First-principles data

We ran r2SCAN meta-GGA on HfTa2SiC4 (P3m1) and found that its cell volume per atom is 14 Å³ per atom.

When ZnHg3S2Se2 (P3m1) ([1-100] axis strained uniaxially by -0.5%) is calculated with Stillinger-Weber (force field), the cell volume per atom is 25 Å³ per atom.

When Al5NbTi6 (P2/m) is calculated with r2SCAN meta-GGA, the cell volume per atom is 16 Å³ per atom.

When TiCo2NiSi5 (P3m1) is calculated with PET-OMat-S (machine-learned potential), the cell volume per atom is 13 Å³ per atom.

We ran PET-OMat-S (machine-learned potential) on V5TaSiC3 (P3m1) and found that its cell volume per atom is 12 Å³ per atom.

In the lab, NbAs2 (C2/m) shows a volume of 18.01 Å³/atom (295 K, diffraction). When NbAs2 (C2/m) (started as C2/m) is calculated with DFT (PBEsol), the cell volume per atom is 18 Å³ per atom.

When RuIr5Ta2Ge4 (I4/mmm) (+2.4% equibiaxial strain in (001)) is calculated with PET-MAD-S 1.6 (machine-learned potential), the cell volume per atom is 15 Å³ per atom.

When In2Ga2P3Sb (Cm) is calculated with GFN1-xTB (tight binding), the cell volume per atom is 25 Å³ per atom.